DFT results

| Compound | Space group | Theory | Remark | Atomic volume [Å3/atom] | experiment |
|---|---|---|---|---|---|
| YScAl2O6 | R32, no. 155 | PBE | - | 10.0 | - |
| AgCu2Sn | Ama2 | PBE | - | 16.4 | - |
| Re3Co | P63/mmc, no. 194 | LDA | - | 13.1 | - |
| SbVS4 | P2/m, no. 10 | LDA | doubtful | 19.1 | - |
| In2S3 | R-3m, no. 166 | r2SCAN+D3(BJ) | - | 22.4 | In2S3 (R-3c): volume = 21.83 Å³/atom (diffraction) |
| MgZnGeSiN4 | P1, no. 1 | PBEsol | - | 11.0 | - |
| WSnSe4 | Imma, no. 74 | optB88-vdW | - | 27.2 | - |
| SrCaTi2O6 | Fm-3m, no. 225 | PBEsol | - | 11.6 | - |
| SrSn4 | Cmcm, no. 63 | MACE-MPA-0 (machine-learned potential) | - | 29.3 | volume = 28.32 Å³/atom (293 K, diffraction) |
| Li8Na4Hg3Pb | Pm-3m, no. 221 | PET-OMat-S (machine-learned potential) | - | 21.0 | - |
| ordered Mg0.125Zn0.875O | Fm-3m, no. 225 | PET-MAD-S 1.6 (machine-learned potential) | - | 9.7 | - |
| BaSe2 | C2/c, no. 15 | LDA | - | 31.0 | volume = 33.10 Å³/atom (diffraction) |
| GdCoNi4 | Cmmm, no. 65 | MACE-MPA-0 (machine-learned potential) | - | 13.8 | - |
| SnSi3C2Ge2 | P3m1 | PET-OMat-S (machine-learned potential) | - | 17.3 | - |
| In2ScGaAl4O12 | P1, no. 1 | SevenNet-0 (machine-learned potential) | - | 11.6 | - |
| Fe7Co | Im-3m, no. 229 | PBE | - | 11.5 | - |